{"formula": "α-quartz-type GaAsO4", "sg": "P3121", "xc": "HSE06+D3", "volume [Å³/atom]": 13.5, "experiment": "volume = 13.63 Å³/atom (293 K, diffraction)"}
{"formula": "russellite Bi₂WO₆", "case": "r²SCAN-relaxed geometry", "xc": "CAM-B3LYP", "calculated smallest direct gap [eV]": 6.30}
{"formula": "LiBaF3", "sg": "Pm-3m", "xc": "HSE06+D3", "calculated smallest direct gap [eV]": 8.80, "experiment": "optical gap = 10.08 eV (single crystal, VUV absorption edge)"}
{"formula": "rock-salt EuO", "xc": "PBEsol, Reuss's bound at 300 K, on the crystal relaxed again in that", "compression modulus [GPa]": 106, "experiment": "bulk modulus = 107 GPa"}
{"formula": "NdPt2", "sg": "Fd-3m", "xc": "GGA-PBE", "lattice constant a [angstrom]": 7.805, "experiment": "a = 7.694 Å (diffraction)"}
{"formula": "β′-CuZn", "xc": "revTPSS", "formation energy per atom [eV atom⁻¹]": -0.11, "experiment": "formation enthalpy = -23.9 kJ/mol"}
{"formula": "tetragonal CuAs₂O₄", "sg": "#135", "xc": "r²SCAN+D3", "remark": "the highest of several in any direction; with HSE06's ε∞", "LO phonon frequency at Γ [cm^-1]": 781}
{"formula": "orthorhombic FeSe₂", "xc": "HSE", "volume [Å³/atom]": 16.5, "experiment": "volume = 16.51 Å³/atom (148 K, diffraction)"}
{"formula": "β-HfB₂O₅", "xc": "revPBE", "volume [Å³/atom]": 8.8}
{"formula": "monoclinic AuCl₃", "sg": "#14", "xc": "MS2", "volume [Å³/atom]": 29.6, "experiment": "volume = 26.81 Å³/atom (diffraction)"}
{"formula": "nichromite (NiCr₂O₄)", "xc": "revPBE", "formation energy per atom [eV atom⁻¹]": -1.48, "experiment": "formation enthalpy = -1375.7 kJ/mol (cubic, 298 K)"}
{"formula": "Sm4GaSbS9", "sg": "Aea2", "case": "on the r2SCAN structure", "xc": "HISS", "remark": "4f levels left out", "calculated smallest direct gap [eV]": 3.53, "experiment": "band gap = 2.23 eV (orthorhombic)"}
{"formula": "vysotskite (PdS)", "sg": "#84", "xc": "r²SCAN-L", "volume [Å³/atom]": 17.7, "experiment": "volume = 17.07 Å³/atom (diffraction)"}
{"formula": "orthorhombic CaNb₂O₆", "sg": "#60", "xc": "HSE", "calculated smallest direct gap [eV]": 5.54}
{"formula": "Heusler Rh₂MnGe", "sg": "#225", "xc": "r²SCAN", "net magnetic moment μ [μB/atom]": 1.25, "experiment": "saturation moment per atom = 1.07 μB (L21, spontaneous magnetisation at 4.2 or 5 K)"}
{"formula": "cubic Laves phase ZrMo₂", "xc": "MS2", "G (polycrystalline average) [GPa]": 60.3, "tensile modulus (isotropic) [GPa]": 164, "aggregate Poisson's ratio": 0.363, "second-order elastic constant C11 [GPa]": 268, "second-order elastic constant C12 [GPa]": 167, "second-order elastic constant C13 [GPa]": 167, "experiment": "shear modulus = 66.1 GPa (C15 Laves, polycrystal, sample with 5% Mo, corrected for porosity, ultrasonic pulse-echo)"}
{"formula": "D03 Fe₃Si", "xc": "r²SCAN0", "compression modulus [GPa]": 139}
{"formula": "cubic LaIr₂", "sg": "#227", "xc": "r²SCAN+D3", "lattice constant a [angstrom]": 7.667, "experiment": "a = 7.694 Å (single crystal, single-crystal X-ray diffraction)"}
{"formula": "tetragonal TlInTe₂", "sg": "#140", "xc": "r²SCAN+rVV10", "formation energy per atom [eV atom⁻¹]": -0.48}
{"formula": "trigonal EuZn₂P₂", "sg": "#164", "xc": "HSEsol", "volume [Å³/atom]": 19.6}
{"formula": "orthorhombic YbCl₂", "sg": "#61", "xc": "GGA-PBEsol", "lattice constant a [angstrom]": 6.558, "unit-cell parameter b [angstrom]": 12.802, "lattice constant c [angstrom]": 6.813, "experiment": "a = 6.7, b = 13.18, c = 6.96 Å (diffraction, on the paper's own axes)"}
{"formula": "alpha-WB", "xc": "rev-vdW-DF2", "second-order elastic constant C33 [GPa]": 584, "second-order elastic constant C44 [GPa]": 224, "second-order elastic constant C66 [GPa]": 253}
{"formula": "tetragonal CdSiP₂", "sg": "#122", "case": "r²SCAN-relaxed geometry", "xc": "G0W0 from r²SCAN", "calculated smallest direct gap [eV]": 2.12, "experiment": "smallest direct gap = 2.75 eV (chalcopyrite, 300 K, A, B, C transitions unresolved, electroreflectance)"}
{"formula": "orthorhombic Ba₄Ru₃O₁₀", "sg": "#64", "xc": "r²SCAN", "G (polycrystalline average) [GPa]": 48.4, "tensile modulus (isotropic) [GPa]": 126, "second-order elastic constant C11 [GPa]": 184, "second-order elastic constant C12 [GPa]": 76.6, "second-order elastic constant C13 [GPa]": 68.1, "second-order elastic constant C44 [GPa]": 51.3}